PBEsol run on NaIrS2 in P-3m1 finished: mean atomic volume = 18 A^3/atom
r2SCAN run on Cu2HgSiSeS3 in Cm finished: conduction-band effective mass = 0.15 m₀
PBEsol run on GaAl2BN4 in P3m1 finished: minimum optical phonon frequency ω_min at the Γ point (imaginary modes negative) = 127.5 cm^-1, mean electronic dielectric constant ε_∞ = 5.049, long-wavelength index of refraction (isotropic average) = 2.247, signed birefringence (n_ε − n_ω) = 0.012
r2SCAN run on Sc2CaSnO6 in R3 finished: mean atomic volume = 12 A^3/atom
LDA run on WRuPtNi in I-4m2 finished: density of electronic states g(E) within roughly 0.2 eV on either side of the Fermi level = 0.934 states/eV per atom, Fermi-surface average of v_F = 3.188 10⁵ m/s
HSE06 run on Tl3H2Cl in Immm, at 1.5 GPa finished: calculated energy gap = 0.0 eV
HSE06 run on LiFeSn2O6 in R3 (remark: not the ground state) finished: maximum spin magnetic moment on a single atom = 4.186 Bohr magnetons
LDA run on B1 PbS, -1.5% uniaxial strain along [110] finished: minimum optical phonon frequency ω_min at the Γ point (imaginary modes negative) = 93.11 cm^-1
PBEsol run on Nb2Pt in I4/mcm, +1.6% biaxial strain in the (001) plane, other dimensions held finished: density of electronic states g(E) within roughly 0.2 eV on either side of the Fermi level = 0.955 states/eV per atom, energy relative to the unstrained structure = 14.00 meV/atom, average in-plane stress (tensile positive) = 7.847 GPa
SevenNet-0 (machine-learned potential) run on YInSe2 in Amm2 finished: minimum optical phonon frequency ω_min at the Γ point (imaginary modes negative) = 39.64 cm^-1
rVV10 run on GeNb3C3Sn in Pmm2 finished: mean atomic volume = 17 A^3/atom
HSE06 run on CsK2Cu3As2 in R-3m finished: directionally averaged hole effective mass (harmonic mean) = 0.751 m₀, mixing enthalpy with respect to R-3m K3Cu3As2 and R-3m Cs3Cu3As2 = -17.09 meV/atom
r2SCAN run on BaSr3Zn2As2Sb2 in Pm finished: calculated energy gap = 0.6 eV
HSE06 run on Sr2Ca2P2S in I4/mmm finished: volumetric mass density = 2.848 g/cc, average distance from each atom to its closest neighbor = 2.777 Å, lattice parameter a = 5.052 Å, c = 15.96 Å, P-site bond length averaged over the 9 nearest neighbours = 3.414 Å
LDA run on wurtzite MgTe in P6_3mc, -3% uniaxial strain along [11-20] finished: mean atomic volume = 32 A^3/atom [experiment: unstrained MgTe (P63mc): volume 32.42 Å³/atom (diffraction)]
PET-OMat-S (machine-learned potential) run on FeAu5 in Cmmm, on the lattice of PdAu5 finished: minimum optical phonon frequency ω_min at the Γ point (imaginary modes negative) = 57.84 cm^-1